{"compound": "F1 La1 Te1", "space_group": "P4/nmm", "method": "B3PW91", "calculated smallest direct gap [eV]": 1.751}
{"compound": "half-Heusler NaZnSb", "method": "HSE06", "calculated smallest direct gap [eV]": 0.686, "hole mass (harmonic mean over directions) [m_e]": 0.093}
{"compound": "C4 Cu1 N3", "space_group": "Ima2", "system": "at the lattice parameters of AgC4N3", "method": "r2SCAN+D3(BJ)", "calculated smallest direct gap [eV]": 3.072}
{"compound": "intermetallic TiIrBi", "space_group": "F-43m", "method": "MGGAC", "calculated smallest direct gap [eV]": 1.363}
{"compound": "alpha-rhombohedral B", "system": "[11-20] axis strained by +2.25%, remaining dimensions unchanged", "measured": "B (amorphous): smallest direct gap = 2.08 eV (298 K, onset of direct absorption, tentative assignment, 0.37 um film, optical absorption)", "method": "LDA", "calculated smallest direct gap [eV]": 2.093}
{"compound": "B1 Ga3 P4", "space_group": "R3m", "system": "[0001] axis strained uniaxially by -1%", "method": "GW (G₀W₀@HSE06)", "calculated smallest direct gap [eV]": 1.800}
{"compound": "Ga2 Se1 Te2", "space_group": "Imm2", "system": "(001) biaxial strain, ε = +1%", "measured": "unstrained Ga2 Se1 Te2 (defect zincblende with ordered vacancy planes, F-43m): band gap = 1.22 eV (optical transmission and reflectance)", "method": "LAK", "calculated smallest direct gap [eV]": 1.685}
{"compound": "2H β-GaSe", "system": "at a pressure of 0.5 GPa", "measured": "GaSe (P63/mmc) at ambient pressure: smallest direct gap = 1.97 eV (powder, diffuse reflectance)", "method": "PBEsol+D3(BJ)", "calculated smallest direct gap [eV]": 0.911}
{"compound": "Hg1 Mg4 S1 Se4", "space_group": "R3m", "method": "HSE12s", "calculated smallest direct gap [eV]": 1.785, "hole mass (harmonic mean over directions) [m_e]": 0.389}
{"compound": "K1 S1 Se1 Y1", "space_group": "R3m", "method": "GW (G₀W₀@r2SCAN)", "calculated smallest direct gap [eV]": 4.449}
{"compound": "S1 Te1 W1", "space_group": "R3m", "system": "(0001) biaxial strain, ε = -1%", "method": "rev-vdW-DF2", "calculated smallest direct gap [eV]": 1.588}
{"compound": "Mg1 S2 Te4 Zn5", "space_group": "P3m1", "method": "HSE06", "calculated smallest direct gap [eV]": 1.419, "hole mass (harmonic mean over directions) [m_e]": 0.348}
{"compound": "monoclinic Ga2Se3", "system": "(010) biaxial strain, ε = +1.5%", "measured": "unstrained Ga2Se3 (β, Cc): band gap = 1.98 eV (300 K, electrical)", "method": "HSE06", "calculated smallest direct gap [eV]": 2.048}
{"compound": "Ba4 Ge3 O10", "space_group": "I4/mmm", "method": "SOGGA", "calculated smallest direct gap [eV]": 0.910}
{"compound": "strontium titanium zirconium oxide Sr2TiZrO6", "space_group": "C2/m", "method": "HSE06", "calculated smallest direct gap [eV]": 4.252}
{"compound": "S1 Se2 Y2", "space_group": "Immm", "system": "(100) biaxial strain, ε = -1.5%", "method": "WC", "calculated smallest direct gap [eV]": 1.391}